- cubic Ba6SnPbO2 in Fm-3m: r2SCAN computed energy band gap 0.0 eV
- monoclinic MgSn5O6 in Cm, +2.4% uniaxial strain parallel to [010]: HSE06+D3(BJ) computed energy band gap 2.0 eV
- Ti5NiSnGe in Amm2: PBE computed energy band gap 0.0 eV
- ilmenite-type LiTaO3 in R-3: r2SCAN computed energy band gap 4.9 eV; vs measured: LiTaO3 (R3c): optical gap = 4.64 eV (single crystal, optical absorption)
- hexagonal AlBN2 in P-6m2: HSE06 computed energy band gap 4.3 eV
- orthorhombic InAlAsP in Pmm2: PBE0 computed energy band gap 2.5 eV
- Pb2ZrTiO6 in I4/m, +2.4% biaxial strain in the (001) plane: PBE computed energy band gap 2.1 eV
- 2H-SiC in P63mc, +3% equibiaxial strain in (0001), other strain components zero: HSE06 computed energy band gap 3.4 eV; vs measured: unstrained SiC (2H, P63mc): band gap = 3.3 eV (indirect)
- HfRh3 in Pm-3m, at 5 GPa: LDA computed energy band gap 0.0 eV; vs measured: HfRh3 (Cu3Au type, Pm-3m) at ambient pressure: band gap = 0 eV (a metal, no gap)
- trigonal Mg4GeSiO8 in P3m1, -0.8% uniaxial strain parallel to [0001]: HSE06@PBE computed energy band gap 6.0 eV
- orthorhombic SnSi3C2Ge2 in Pmm2, +2.4% equibiaxial strain in (001), other strain components zero: GFN1-xTB (tight binding) computed energy band gap 0.0 eV
- defect chalcopyrite HgGa2Se4 in I-4, (110) plane strained biaxially by -2%: HSE06@PBE computed energy band gap 1.7 eV; vs measured: unstrained HgGa2Se4 (I-4): band gap = 1.95 eV (single crystal, photoelectric measurements)